Simulation summary

## ordered Si0.25Ge1.75Mo (Pm), +4.5% biaxial strain in the (001) plane
DFT-PBEsol results
cell volume per atom: 16 Å3/atom

## aluminium nitride (AlN), sheet, +1.6% uniaxial strain along a shortest lattice vector, other dimensions held
PBE0@PBE results
conduction band minimum below the vacuum level: 1.9 eV

## SrMgTe2 (P4/mmm)
MACE-MPA-0 (machine-learned potential) results
lowest zone-center optical phonon frequency (negative if imaginary): -87.14 cm⁻¹

## γ-InSe (R3m), +3% uniaxial strain along [0001]
PBE+D3(BJ) results
mean transverse normal strain: -0.376 %

## titanium monosilicide (TiSi) (Cmmm)
optB88-vdW results
calculated electronic band gap: 0.0 eV
measured: TiSi (Pnma): band gap 0 eV (metallic, no gap)

## SrCaPBr (P4/mmm)
DFT-PBEsol results
remark: without LO-TO splitting
highest-frequency Γ mode without LO–TO splitting: 211 cm⁻¹

## SnMoSe2S2 (P3m1)
PBE+D3(BJ) results
ΔE_f: -0.4 eV per atom

## CePtSi2 (Cmcm), +1% biaxial strain in the (100) plane
DFT-PBE results
cell volume per atom: 19 Å3/atom
measured: unstrained CePtSi2 (Cmcm): volume 18.99 Å³/atom (diffraction)

## cubic CsSnBr3 (Pm-3m), +1% uniaxial strain along [110]
GLLB-SC results
electron effective mass: 0.19 m0

## NbTi2Mo3N6 (P3m1), at 2.5 GPa
DFT (LDA) results
near-Fermi-level density of states (DOS, window half-width ≈ 0.4 eV): 0.530 states/eV per atom

## ordered Hf0.5Ti0.5S1.75Se0.25 (Cm)
DFT-r2SCAN results
ΔE_f: -1.6 eV per atom

## aluminium diboride (AlB2) (P6/mmm)
DFT-PBE results
bulk elastic modulus: 186 GPa
measured: bulk modulus 170 GPa